Calculated properties

PET-MAD-S 1.6 (machine-learned potential) predicts that Na2WO4 (Fd-3m) has a volume of 13.3 Å³ per atom. Experiment gives it a volume of 13.59 Å³/atom (298 K, diffraction).

rev-vdW-DF2 gives Ti2CO2 (I4/mmm) a volume of 12.6 Å³ per atom.

DFT-PBE gives LaMn2Ge2 (I4/mmm) a volume of 18.3 Å³ per atom.

DFT-PBEsol predicts that CeAlGe (I4_1md) (+1.5% uniaxial strain along [100]) has a volume of 21.7 Å³ per atom.

GFN1-xTB (tight binding) predicts that ordered Ge0.625Si0.375 (Cm) has a volume of 23.4 Å³ per atom.

PW91 gives ordered SnS0.5Se0.5 (C2/m) a volume of 26.8 Å³ per atom.

r2SCAN+D3(BJ)-ATM predicts that HfTiO4 (Cmmm) has a volume of 11.4 Å³ per atom.

MACE-MPA-0 (machine-learned potential) gives CoNiCuSn (P2_1/m) (-1.5% uniaxial strain along [001]) a volume of 13.2 Å³ per atom.

DFT-PBE gives In2Al2AsSb3 (Imm2) (at 1 GPa) a volume of 25.1 Å³ per atom.

DFT-PBE predicts that ordered Ge0.75Si0.25 (R3m) (-1% biaxial strain in the (10-10) plane) has a volume of 22.7 Å³ per atom.

DFT-PBE gives CoSiSb (Pbca) a volume of 17.0 Å³ per atom.

PET-OMAD-S (machine-learned potential) predicts that Ba2TiSnO6 (P4mm) (-2% biaxial strain in the (001) plane) has a volume of 13.1 Å³ per atom.

DFT-PBEsol predicts that RuCuAl4 (P4/mmm) has a volume of 16.4 Å³ per atom.

PET-MAD-S 1.6 (machine-learned potential) predicts that Cu3Ni (I4/mmm) (-2% uniaxial strain along [100]) has a volume of 11.1 Å³ per atom.

DFT-PBEsol predicts that Ba2ZrTiO6 (P4/mmm) (+1.6% uniaxial strain along [001]) has a volume of 13.8 Å³ per atom.

SevenNet-l3i5 (machine-learned potential) predicts that NiAs-type MoN (+1% biaxial strain in the (0001) plane) has a volume of 10.3 Å³ per atom. Measurements on unstrained MoN (P63mc) find a volume of 10.01 Å³/atom (diffraction).

DFT-PBE gives D03 Fe3Al a volume of 11.8 Å³ per atom.

vdW-DF-cx predicts that Li5TaO5 (C2/m) has a volume of 9.9 Å³ per atom.

PET-OMat-S (machine-learned potential) gives SnSi11 (P-4m2) (+3% biaxial strain in the (001) plane) a volume of 22.2 Å³ per atom.

MACE-MPA-0 (machine-learned potential) gives Pd3Zn3As2 (Pmm2) a volume of 15.8 Å³ per atom.

DFT (LDA) gives K2S (P6_3/mmc) a volume of 25.7 Å³ per atom. Measurements on K2S (Fm-3m) find a volume of 33.65 Å³/atom (diffraction).

revPBE predicts that ordered PbHf0.5Zr0.5O3 (P4/mmm) has a volume of 14.8 Å³ per atom.

PET-OMat-S (machine-learned potential) predicts that elpasolite Cs2LiLaCl6 (at 4 GPa) has a volume of 27.5 Å³ per atom.

optB88-vdW predicts that Heusler Cu2NiSn has a volume of 14.1 Å³ per atom. As measured, Cu2NiSn (Fm-3m) has a volume of 13.26 Å³/atom (diffraction).